Q: What does MACE-MPA-0 (machine-learned potential) give for K7AgO4 (potassium silver oxide) (Imm2)?
A: The volume is 25.0 Å³/atom.

Task: estimate the HSE06+D3(BJ) result for C6H10Te6 (C2) (under an applied pressure of 6 GPa).
Answer: volume 12.4 Å³/atom

Task: estimate the SCAN+rVV10 result for HfTe5 (Cmcm).
Answer: volume 33.2 Å³/atom
Experimentally, it has a volume of 32.95 Å³/atom (diffraction).

Q: What does SevenNet-l3i5 (machine-learned potential) give for ordered HgGeP0.5As1.5 (Pc)?
A: The volume is 25.8 Å³/atom.

Q: What does BEEF-vdW give for the Pd-Ag compound Pd7Ag (Fm-3m)?
A: The volume is 16.1 Å³/atom.

Task: estimate the r2SCAN result for the Pt-Ni compound Pt3Ni2 (P-1) (↑↓↑↓ spin stacking of (100) planes).
Answer: volume 13.7 Å³/atom

Task: estimate the rev-vdW-DF2 result for N (R-3c) (remark: doubtful: two programs disagree under rev-vdW-DF2).
Answer: volume 20.4 Å³/atom

Q: What does HSEsol give for In2B2NAs3 (Amm2) (under an applied pressure of 6 GPa)?
A: The volume is 15.9 Å³/atom.